According to r2SCAN+rVV10, K2Ga2As2O7 (P-3m1) has a volume of 16.9 Å³/atom.

According to HSE06+D3, HgCdBr4 (I-4) has a volume of 32.0 Å³/atom.

According to r2SCAN+rVV10, HfZrGeBr2 (P3m1) has a volume of 24.2 Å³/atom.

According to r2SCAN, ZrGeTe4 (Cmc21) has a volume of 31.4 Å³/atom. Experimentally, it has a volume of 29.04 Å³/atom (150 K, diffraction).

According to r2SCAN+rVV10, NaLiAl2Te4 (I-4) has a volume of 31.8 Å³/atom.

At the r2SCAN level, 2H-tantalum ditelluride shows a volume of 29.1 Å³/atom. In experiments on TaTe2 (C2/m), the volume is 26.32 Å³/atom (diffraction).

According to r2SCAN, CdCN2 (cadmium cyanamide) (P6_3/mmc) has a volume of 13.2 Å³/atom. Experimentally, CdCN2 (R-3m) has a volume of 13.10 Å³/atom (diffraction).

According to optB86b-vdW, BiSbTe2S (R3m) has a volume of 30.6 Å³/atom.

According to r2SCAN, TlI3 (thallium triiodide) (C2/m) has a volume of 44.7 Å³/atom.

At the r2SCAN+D4 level, Si2Se3Cl2 (Imm2) shows a volume of 26.9 Å³/atom.

At the r2SCAN level, BaHf4Se8 (R-3m) shows a volume of 29.7 Å³/atom.

According to r2SCAN+rVV10, Cu9S5 (R-3m) has a volume of 14.5 Å³/atom. As measured, Cu9S5 (R-3m) has a volume of 15.33 Å³/atom (diffraction).

According to r2SCAN, Zr5Sn4 (P63/mcm) has a volume of 22.3 Å³/atom.

According to r2SCAN+rVV10, BaTa2S4 (Pbcm) (nonmagnetic calculation) has a volume of 21.9 Å³/atom.

At the r2SCAN+rVV10 level, LaCBr (C2/m) shows a volume of 25.2 Å³/atom.

At the r2SCAN+rVV10 level, RbCuO (I4/mmm) shows a volume of 21.2 Å³/atom. Experiment gives RbCuO (I4/mmm) a volume of 22.04 Å³/atom (diffraction).

At the r2SCAN level, NaCaPtH6 (F-43m) shows a volume of 10.3 Å³/atom.

According to r2SCAN, NaLaGeSe4 (Ama2) has a volume of 27.0 Å³/atom.

According to r2SCAN, Bi2ZnPdO6 (P2_1/c) has a volume of 12.5 Å³/atom.

According to r2SCAN+rVV10, BaIn2Te4 (Cccm) has a volume of 37.8 Å³/atom.

According to r2SCAN, TaNiB2 (Pnma) has a volume of 9.5 Å³/atom. When it is measured, the volume is 9.58 Å³/atom (diffraction).

According to r2SCAN+rVV10, Cs2Zr3Se6 (Cm) has a volume of 29.9 Å³/atom.

At the r2SCAN level, CaRh6SiP3 (P-6m2) shows a volume of 14.1 Å³/atom.

According to r2SCAN, LiCdGaF6 (P-31c) has a volume of 11.3 Å³/atom.